DFT results

At the r²SCAN+D3(BJ)+SOC level, CuF3 (P6322) shows a volume of 10.5 Å³/atom. At the DFT (PBEsol) level, Mn₂CoZn (P4mm) (remark: doubtful) shows a volume of 11.4 Å³/atom. According to rev-vdW-DF2, CsKWO₂F₄ (Cm) (-1.5% biaxial strain in the (001) plane) has a volume of 17.3 Å³/atom. At the vdW-DF2 level, Ni₆BiSb (Cmmm) (remark: doubtful: it relaxed to a cell whose proportions differ from the given one's by over 8%) shows a volume of 15.1 Å³/atom. According to DFT (PBEsol), Hf₃Zr₃Rh₄Cu₂ (I4/mmm) has a volume of 16.9 Å³/atom. According to r²SCAN+SOC, YRhPt (Imma) has a volume of 18.1 Å³/atom. Measurements on unstrained SiO2 (P3221) find a volume of 12.55 Å³/atom (diffraction). According to DFT-LDA, low quartz (SiO₂) (+0.5% uniaxial strain along [0001]) has a volume of 12.2 Å³/atom. At the GFN1-xTB (tight binding) level, Ga₂Al₂As₃Sb (Cmm2) (+2% uniaxial strain along [010]) shows a volume of 24.1 Å³/atom. At the DFT (PBEsol) level, Rb₂K₂Na₄SeS₃ (I4mm) shows a volume of 27.1 Å³/atom. According to MACE-MPA-0 (machine-learned potential), BaSr₃Te₄ (P4/mmm) has a volume of 39.6 Å³/atom. According to r²SCAN+D3(BJ), Al2Se5 (C2/m) (-2% uniaxial strain along [010]) has a volume of 24.7 Å³/atom. According to Stillinger-Weber (force field), Cd₃Hg₂Te₅ (Imm2) has a volume of 33.9 Å³/atom. At the SevenNet-0 (machine-learned potential) level, Zr₃Rh (Pm3̄n) shows a volume of 19.9 Å³/atom. Experiment gives LiZnGe (P-6m2) a volume of 16.49 Å³/atom (diffraction). According to r²SCAN+SOC, LiZnGe (F4̄3m) has a volume of 16.1 Å³/atom. At the r2SCAN meta-GGA level, Mg2Ge2P3Sb (C2) shows a volume of 24.1 Å³/atom. At the MN15 level, MgSc₂HfO₆ (R3) shows a volume of 11.5 Å³/atom. Measurements on Pt3Pb (Pm-3m) find a volume of 16.71 Å³/atom (diffraction). At the OFR2 level, L12 Pt3Pb (Pm-3m) shows a volume of 16.9 Å³/atom. At the HSE06 hybrid DFT level, InAl₄PSb₄ (I4̄) shows a volume of 28.2 Å³/atom. In experiments on PtS2 (P-3m1), the volume is 18.26 Å³/atom (diffraction). According to rVV10, 1T-PtS₂ has a volume of 19.1 Å³/atom. At the r2SCAN meta-GGA level, TiTaNb (P3m1) shows a volume of 17.7 Å³/atom. According to WC, Hg₃ZnSe₂Te₂ (Amm2) has a volume of 30.0 Å³/atom. Measurements on Bi2S3 (Pnma) find a volume of 25.11 Å³/atom (diffraction). At the rev-vdW-DF2 level, Bi₂S₃ (R3̄c) shows a volume of 28.5 Å³/atom. In the lab, C2F6O3 (P-1) at ambient pressure shows a volume of 12.73 Å³/atom (diffraction). At the PET-OMat-S+D3(BJ) (machine-learned potential) level, C₂F₆O₃ (P1̄) (at 4.5 GPa) shows a volume of 10.3 Å³/atom. At the DFT (PBEsol) level, Pd₃Zn (R3̄m) shows a volume of 14.2 Å³/atom. According to WC, BaRuAs (P4/nmm) (-2% biaxial strain in the (001) plane) (remark: doubtful: it relaxed to a cell whose proportions differ from the given one's by over 8%) has a volume of 26.4 Å³/atom. At the BEEF-vdW level, K₃La₃S₃Te₂Se (Cm) shows a volume of 33.7 Å³/atom. According to r2SCAN meta-GGA, Cd₃STeSe (Cm) has a volume of 29.6 Å³/atom. Experiment gives unstrained AlAs (F-43m) a volume of 22.67 Å³/atom (diffraction). According to SCAN, NiAs-type AlAs (P63/mmc) (-1.2% biaxial strain in the (0001) plane) has a volume of 17.8 Å³/atom. According to DFT (PBEsol), Zr₄V₃CrGe₄ (C2/m) (at 10 GPa) has a volume of 15.4 Å³/atom. At the r²SCAN+D3(BJ) level, In₂GaAl₂P₃Sb₂ (Cm) shows a volume of 25.3 Å³/atom. As measured, unstrained SiC (R3m) has a volume of 10.33 Å³/atom (diffraction). According to GFN1-xTB (tight binding), SiC (C2/m) (-3.6% uniaxial strain along [100]) has a volume of 11.3 Å³/atom. According to GFN1-xTB (tight binding), Ga₂AlBP₄ (R3m) has a volume of 19.6 Å³/atom.